ScTeI (space group No. 156)
functional: PET-OMAD-S+D3(BJ) (machine-learned potential)
atomic volume: 29.1 Å3/atom

Sn3S4Se2 (space group R3)
functional: DFT-LDA
remark: doubtful: it relaxed to a cell whose proportions differ from the given one's by over 8%
atomic volume: 22.7 Å3/atom

Ba4H4Se4I3Br (space group Cm)
functional: r2SCAN meta-GGA
atomic volume: 34.7 Å3/atom

Y2OS2 (space group No. 14)
functional: DFT (PBEsol)
atomic volume: 18.7 Å3/atom
experimental value: volume = 19.20 Å³/atom (293 K, diffraction)

PbGe3Se3Te (space group No. 8)
functional: MACE-MPA-0 (machine-learned potential)
remark: doubtful: this method may have relaxed the cell to another structure than the given one
atomic volume: 26.4 Å3/atom

Ti4CO5 (space group No. 12)
functional: MACE-MPA-0 (machine-learned potential)
atomic volume: 11.0 Å3/atom

Ca2LaBiO6 (calcium lanthanum bismuth oxide) (space group No. 148)
functional: HSE06 hybrid DFT
atomic volume: 15.3 Å3/atom

Bi2S2Te (space group No. 8)
functional: MACE-MPA-0+D3(BJ) (machine-learned potential)
atomic volume: 28.3 Å3/atom